First-principles data

## MnGeBr4 (space group C2/m)
r2SCAN+U+rVV10 shifted to the HSE06 gap results
direct-transition absorption onset at α = 1 × 10⁴ cm⁻¹: 3.89 eV
calculated onset–gap separation (E_onset − E_gap): 0.43 eV
direct-transition absorption onset at α = 10 × 10⁴ cm⁻¹: 4.09 eV
direct optical absorption coefficient α at λ = 589 nm: 0.00 per μm
ideal PCE at 0.5 μm absorber thickness (direct transitions only): 0.1 %

## trigonal Br₈Fe₂KNa (space group P3̄)
r2SCAN+U+rVV10 results
ΔHf: -1.06 eV/atom

## orthorhombic Ca₂CdP₂ (space group Cmc2₁)
r2SCAN + spin-orbit coupling results
r2SCAN band gap with spin-orbit coupling: 1.63 eV
experiment: optical gap = 1.98 eV (at an unstated temperature, by optical measurements)

## monoclinic Cl₄HgSnTl₂ (space group C2/m)
r2SCAN+rVV10 shifted to the HSE06 gap results
principal index of refraction at λ = 589 nm with vibration direction 26° from c: 2.38
refractive index at 589 nm for light polarized at 47° to a: 2.59
real part of the refractive index for E ∥ b at 589 nm: 2.60

## hexagonal MoNiP₂ (space group P6₃/mmc)
r²SCAN results
magnitude of e²qQ/h at the Ni site: 7.87 MHz
highest-frequency Ni NQR line: 3.94 MHz
principal EFG component Vzz at the P site: 1.21 ×10²¹ V/m²
ηQ(P): 0.00

## tetragonal GaGe₃Ir₄Sr₂ (space group P4̄m2)
r²SCAN results
ρλ figure of merit along the worst transport axis: 35.2 ×10⁻¹⁶ Ω m²

## Sr3In5 (space group Cmcm)
r²SCAN results
elastic stiffness C11: 68.4 GPa
elastic stiffness C12: 22.7 GPa
elastic stiffness C13: 24.6 GPa
elastic stiffness C22: 70.1 GPa
elastic stiffness C23: 18.7 GPa
elastic stiffness C33: 64.8 GPa

## rhombohedral F₆RhY (space group R3̄)
r²SCAN results
volume per atom: 14.7 A^3/atom

## trigonal CaCoF₆Pb (space group P3̄1c)
r2SCAN+U results
calculated VBM–CBM gap: 4.03 eV

## Tl2SrPaBr8 (space group P2/m)
r2SCAN+rVV10 results
Pa atomic magnetic moment μ(Pa): 0.96 μ_B

## orthorhombic CoMo₂Ni (space group Pmm2)
r²SCAN results
net magnetization: 0.00 μB/atom

## YCu4Al (space group Cmmm)
r²SCAN results
imaginary part of the dielectric constant due to interband transitions at 0.5 eV: 86
imaginary part of the dielectric constant due to interband transitions at 0.75 eV: 47
imaginary part of the dielectric constant due to interband transitions at 1 eV: 26
imaginary part of the dielectric constant due to interband transitions at 1.25 eV: 22
imaginary part of the dielectric constant due to interband transitions at 1.5 eV: 15
imaginary part of the dielectric constant due to interband transitions at 2 eV: 6.9

## trigonal CaF₉Fr₃Mn₂ (space group P3̄m1)
r2SCAN+U results
energy above the hull (EAH): 9 meV atom⁻¹
theoretical density: 6.27 g/cm^3
formation energy per atom including spin-orbit coupling: -3.209 eV/atom

## orthorhombic B₁₀NiSr₂ (space group Pbam)
r²SCAN results
ρλ figure of merit along the worst transport axis: 167 ×10⁻¹⁶ Ω m²

## Bi3InO6 (space group R-3)
r²SCAN results
average Bader charge of Bi: 1.90 e
average Bader charge of In: 1.96 e
average Bader charge of O: -1.28 e

## monoclinic C₄H₃NO₃ (space group P2₁/c)
r2SCAN+rVV10 results
C 2p PDOS per atom integrated over occupied states: 2.3
band center ε_2p − E_VBM of occupied C states: -5.79 eV
H 1s PDOS per atom integrated over occupied states: 0.6
band center ε_1s − E_VBM of occupied H states: -6.63 eV
O 2p PDOS per atom integrated over occupied states: 4.6
band center ε_2p − E_VBM of occupied O states: -3.92 eV

## triclinic CuMnO₃ (space group P1̄)
HSE results
largest unsigned sphere-projected magnetic moment among manganese sites: 2.60 μ_B
largest unsigned sphere-projected magnetic moment among copper sites: 0.74 μ_B
largest unsigned sphere-projected magnetic moment among oxygen sites: 0.13 μ_B

## monoclinic AlPd₂Y₂ (space group C2/c)
r²SCAN results
elastic stiffness C44: 28.6 GPa
elastic stiffness C55: 37.2 GPa
elastic stiffness C66: 40.6 GPa
elastic stiffness C15: -11.1 GPa
elastic stiffness C25: 8.6 GPa
elastic stiffness C35: -3.7 GPa

## CaPdO3 (space group Cmcm)
r²SCAN results
elastic stiffness C44: 76.5 GPa
elastic stiffness C55: 59.3 GPa
elastic stiffness C66: 98.4 GPa

## O₇Tm₂V₂ pyrochlore
r2SCAN+U results
distance between the nearest vanadium and oxygen atoms: 1.93 Å
distance between the nearest thulium and oxygen atoms: 2.14 Å

## orthorhombic Sr₂CuO₃ (distrontium copper trioxide) (space group Immm)
r²SCAN results
elastic stiffness C11: 165 GPa
elastic stiffness C12: 52.0 GPa
elastic stiffness C13: 54.4 GPa
elastic stiffness C22: 213 GPa
elastic stiffness C23: 89.2 GPa
elastic stiffness C33: 222 GPa

## monoclinic B₄Mn₄Y (space group P2/c)
r²SCAN results
elastic stiffness C46: 7.1 GPa

## RbAlMo2O8 (space group P-3m1)
r²SCAN results
average electron effective mass: 6.00 m_0

## Cu4InSn (space group F-43m)
r²SCAN results
volume per atom: 15.0 A^3/atom